Within Stillinger-Weber (force field), Hg5S3Se2 (space group I-4m2) (using the Cd5S3Se2 cell parameters) is found to have a stiffness matrix element C44 of 26.38 GPa, a VRH Poisson's ratio of 0.346, a longitudinal wave velocity of the polycrystalline aggregate of 3.393 km s⁻¹, a transverse sound velocity vt of the polycrystalline aggregate of 1.647 km s⁻¹ and a Debye temperature from elastic constants of 186.1 K. Within PBEsol, Li3Hg (space group Pm-3m) is found to have a stiffness matrix element C44 of 22.47 GPa, a VRH Poisson's ratio of 0.284, a longitudinal wave velocity of the polycrystalline aggregate of 2.905 km s⁻¹, a transverse sound velocity vt of the polycrystalline aggregate of 1.595 km s⁻¹ and a Debye temperature from elastic constants of 205.6 K. NbWMoSi6 (space group I4mm) was studied in PET-OMat-S (machine-learned potential), where its stiffness matrix element C44 equals 164.3 GPa, its VRH Poisson's ratio equals 0.196, its longitudinal wave velocity of the polycrystalline aggregate equals 7.378 km s⁻¹, its transverse sound velocity vt of the polycrystalline aggregate equals 4.536 km s⁻¹ and its Debye temperature from elastic constants equals 618.2 K. Within MACE-MPA-0 (machine-learned potential), Zn4ZrP2As2 (space group P4/mmm) is found to have a stiffness matrix element C44 of 21.80 GPa. Co2NiGaN (space group P4/mmm) was studied in PET-OMat-S (machine-learned potential), where its stiffness matrix element C44 equals 40.80 GPa. Within Stillinger-Weber (force field), Hg2Zn2S3Se (space group P3m1) is found to have a stiffness matrix element C44 of 24.44 GPa, a VRH Poisson's ratio of 0.344, a longitudinal wave velocity of the polycrystalline aggregate of 4.199 km s⁻¹, a transverse sound velocity vt of the polycrystalline aggregate of 2.045 km s⁻¹ and a Debye temperature from elastic constants of 240.4 K. Co5Cu (space group P-3m1) was studied in MACE-MPA-0 (machine-learned potential), where its stiffness matrix element C44 equals 76.34 GPa. Within PET-MAD-S 1.6 (machine-learned potential), InB2P3 (space group R3) is found to have a stiffness matrix element C44 of 53.66 GPa, a VRH Poisson's ratio of 0.243, an empirical-model Hv of 8.610 GPa, a longitudinal wave velocity of the polycrystalline aggregate of 6.513 km s⁻¹, a transverse sound velocity vt of the polycrystalline aggregate of 3.793 km s⁻¹ and a Debye temperature from elastic constants of 497.0 K. Within PET-MAD-S 1.6 (machine-learned potential), MgZn4Se2Te3 (space group I-4m2) is found to have a stiffness matrix element C44 of 32.17 GPa, a VRH Poisson's ratio of 0.293, a longitudinal wave velocity of the polycrystalline aggregate of 3.987 km s⁻¹, a transverse sound velocity vt of the polycrystalline aggregate of 2.157 km s⁻¹ and a Debye temperature from elastic constants of 239.2 K. Within MACE-MPA-0 (machine-learned potential), WAs2 (space group I4/mmm) is found to have a stiffness matrix element C44 of 6.40 GPa and a VRH Poisson's ratio of 0.403. BaCaMn2O6 (space group P4/mmm) was studied in PET-OMat-S (machine-learned potential) (remark: not the ground state), where its stiffness matrix element C44 equals 83.19 GPa, its VRH Poisson's ratio equals 0.261, its longitudinal wave velocity of the polycrystalline aggregate equals 6.263 km s⁻¹, its transverse sound velocity vt of the polycrystalline aggregate equals 3.561 km s⁻¹ and its Debye temperature from elastic constants equals 515.9 K. Within PET-OMat-S (machine-learned potential), Mn2Co5Ni (space group P4/mmm) is found to have a stiffness matrix element C44 of 153.0 GPa, a VRH Poisson's ratio of 0.151, a longitudinal wave velocity of the polycrystalline aggregate of 5.349 km s⁻¹, a transverse sound velocity vt of the polycrystalline aggregate of 3.431 km s⁻¹ and a Debye temperature from elastic constants of 507.4 K. CuCoNi (space group I4mm) was studied in SevenNet-l3i5 (machine-learned potential), where its stiffness matrix element C44 equals 120.4 GPa, its VRH Poisson's ratio equals 0.321, its longitudinal wave velocity of the polycrystalline aggregate equals 5.766 km s⁻¹, its transverse sound velocity vt of the polycrystalline aggregate equals 2.960 km s⁻¹ and its Debye temperature from elastic constants equals 442.0 K. Al (space group Fm-3m) was studied in PBE, where its stiffness matrix element C44 equals 35.10 GPa. Measurements on Al (Fm-3m) find a C44 of 28 GPa (fcc, single crystal, 300 K, literature measurements). Within rigid-ion Morse (force field), MnZnO2 (space group P3m1) is found to have a stiffness matrix element C44 of 30.09 GPa. Within PET-MAD-S 1.6 (machine-learned potential), InScN2 (space group P4/mmm) is found to have a stiffness matrix element C44 of 134.7 GPa. HfGe4SiN8 (space group R3m) was studied in PET-OMAD-S (machine-learned potential), where its stiffness matrix element C44 equals 103.8 GPa, its VRH Poisson's ratio equals 0.277, its longitudinal wave velocity of the polycrystalline aggregate equals 7.624 km s⁻¹, its transverse sound velocity vt of the polycrystalline aggregate equals 4.234 km s⁻¹ and its Debye temperature from elastic constants equals 645.5 K. Within MACE-MPA-0 (machine-learned potential), CdZnSe2 (space group I-42d) is found to have a stiffness matrix element C44 of 27.05 GPa, a VRH Poisson's ratio of 0.330, a longitudinal wave velocity of the polycrystalline aggregate of 3.694 km s⁻¹, a transverse sound velocity vt of the polycrystalline aggregate of 1.862 km s⁻¹ and a Debye temperature from elastic constants of 207.8 K. PtRhCu2 (space group R3m) was studied in SevenNet-l3i5 (machine-learned potential), where its stiffness matrix element C44 equals 49.40 GPa, its VRH Poisson's ratio equals 0.359, its longitudinal wave velocity of the polycrystalline aggregate equals 4.621 km s⁻¹, its transverse sound velocity vt of the polycrystalline aggregate equals 2.167 km s⁻¹ and its Debye temperature from elastic constants equals 303.8 K. Within PET-OMat-S (machine-learned potential), TiCoPd3Si10 (space group R3m) is found to have a stiffness matrix element C44 of 40.01 GPa, a VRH Poisson's ratio of 0.353, a longitudinal wave velocity of the polycrystalline aggregate of 5.962 km s⁻¹, a transverse sound velocity vt of the polycrystalline aggregate of 2.845 km s⁻¹ and a Debye temperature from elastic constants of 381.5 K. Within SevenNet-l3i5 (machine-learned potential), Sc2GaN3 (space group P-3m1) (using the Sc2InN3 cell parameters) is found to have a stiffness matrix element C44 of 44.46 GPa, a VRH Poisson's ratio of 0.368, a longitudinal wave velocity of the polycrystalline aggregate of 6.461 km s⁻¹, a transverse sound velocity vt of the polycrystalline aggregate of 2.954 km s⁻¹ and a Debye temperature from elastic constants of 432.5 K. PbSi11 (space group P3m1) was studied in SevenNet-l3i5 (machine-learned potential), where its stiffness matrix element C44 equals 26.08 GPa, its VRH Poisson's ratio equals 0.304, its longitudinal wave velocity of the polycrystalline aggregate equals 5.936 km s⁻¹, its transverse sound velocity vt of the polycrystalline aggregate equals 3.147 km s⁻¹ and its Debye temperature from elastic constants equals 372.4 K. Fe2MnNi2 (space group R-3m) was studied in MACE-MPA-0 (machine-learned potential), where its stiffness matrix element C44 equals 67.06 GPa. Within LDA, VBr2 (space group P-3m1) (remark: not the ground state) is found to have a stiffness matrix element C44 of 9.02 GPa, a largest atomic spin magnetic moment of 3.122 μ_B and a VRH Poisson's ratio of 0.274. Within PET-OMat-S+D3(BJ) (machine-learned potential), TlGaS2 (space group P-6m2) is found to have a stiffness matrix element C44 of 9.24 GPa and a VRH Poisson's ratio of 0.273. Ga3NAs2 (space group P3m1) was studied in PET-MAD-S 1.6 (machine-learned potential), where its stiffness matrix element C44 equals 42.51 GPa, its VRH Poisson's ratio equals 0.292, its empirical-model Hv equals 6.193 GPa, its longitudinal wave velocity of the polycrystalline aggregate equals 5.040 km s⁻¹, its transverse sound velocity vt of the polycrystalline aggregate equals 2.733 km s⁻¹ and its Debye temperature from elastic constants equals 341.4 K. Ir2TlSn2 (space group P-3m1) was studied in PET-OMat-S (machine-learned potential), where its stiffness matrix element C44 equals 45.81 GPa. Within MACE-MPA-0 (machine-learned potential), V2MnCoP2 (space group R3m) is found to have a stiffness matrix element C44 of 51.66 GPa. SnAl2HfO6 (space group P4/mmm) was studied in MACE-MPA-0 (machine-learned potential), where its stiffness matrix element C44 equals 127.8 GPa, its VRH Poisson's ratio equals 0.253, its longitudinal wave velocity of the polycrystalline aggregate equals 6.924 km s⁻¹, its transverse sound velocity vt of the polycrystalline aggregate equals 3.981 km s⁻¹ and its Debye temperature from elastic constants equals 603.7 K. Within SevenNet-l3i5 (machine-learned potential), HfSi7C8 (space group P3m1) is found to have a stiffness matrix element C44 of 45.38 GPa, a VRH Poisson's ratio of 0.309, a longitudinal wave velocity of the polycrystalline aggregate of 8.335 km s⁻¹, a transverse sound velocity vt of the polycrystalline aggregate of 4.383 km s⁻¹ and a Debye temperature from elastic constants of 652.9 K. Cu4In7Sb (space group R3m) was studied in SevenNet-0 (machine-learned potential), where its stiffness matrix element C44 equals 10.21 GPa, its VRH Poisson's ratio equals 0.413, its longitudinal wave velocity of the polycrystalline aggregate equals 3.092 km s⁻¹, its transverse sound velocity vt of the polycrystalline aggregate equals 1.192 km s⁻¹ and its Debye temperature from elastic constants equals 143.1 K. YLuO3 (space group P3m1) was studied in SevenNet-l3i5 (machine-learned potential), where its stiffness matrix element C44 equals 75.42 GPa, its VRH Poisson's ratio equals 0.387, its longitudinal wave velocity of the polycrystalline aggregate equals 4.970 km s⁻¹, its transverse sound velocity vt of the polycrystalline aggregate equals 2.133 km s⁻¹ and its Debye temperature from elastic constants equals 302.6 K.